DFT results

compound	space group	system	functional	remark	result	expt.
Fe2Pt3Ni3	Cmmm	at 5 GPa	DFT (PBE)	-	lattice constant a 7.532 Å; lattice constant b 7.556 Å; c-axis length 3.612 Å; density 14.10 g/cc; mean nearest-neighbour distance 2.579 Å; min. Ni–1NN distance 2.545 Å	-
K2As2SnS6	P-3	-	DFT (PBEsol)	-	calculated direct band gap 1.596 eV	-
Mo2WO9	P-3m1	at 5 GPa	PET-OMat-S (machine-learned potential)	-	volume per atom 13.7 Å³ per atom	-
AlGaAs2	Cm	-	DFT (PBEsol)	-	calculated VBM–CBM gap 0.70 eV	-
MgZnNI	R3m	at 12 GPa	DFT (PBE)	doubtful: the gap is so narrow that the bands may be crossed or inverted	calculated direct band gap 0.038 eV	-
MgCdWGeO6	R3	-	PET-OMat-S (machine-learned potential)	without LO-TO splitting	highest Γ-point phonon frequency 789 cm⁻¹	-
Ti8C5	R-3m	+3% biaxial strain in the (0001) plane	DFT (r2SCAN)	-	strain perpendicular to the (0001) plane -1.531 %	-
In3GaAs4	R3m	on the lattice of In3GaP4	DFT (r2SCAN)	-	calculated VBM–CBM gap 0.45 eV	unstrained In3GaAs4 (alloy, F-43m): band gap = 0.57 eV (13 K, photoluminescence)
Sm2YCdZn4	R-3m	-	PET-OMat-S (machine-learned potential)	-	incompressibility 58 GPa	-
TaVO5	P21/m	-3% biaxial strain in the (010) plane	DFT (r2SCAN)	doubtful	average electron effective mass 3.68 m_e	-
Pb2GaNbO6	P4/mmm	+1% biaxial strain in the (100) plane, other dimensions held	MACE-MPA-0 (machine-learned potential)	-	energy difference ΔE with respect to the unstrained lattice 2.933 meV/atom; half-trace of the in-plane stress tensor (compression negative) 3.461 GPa	-
TiMoN	F222	-	DFT (PBEsol)	-	volume per atom 11.7 Å³ per atom	-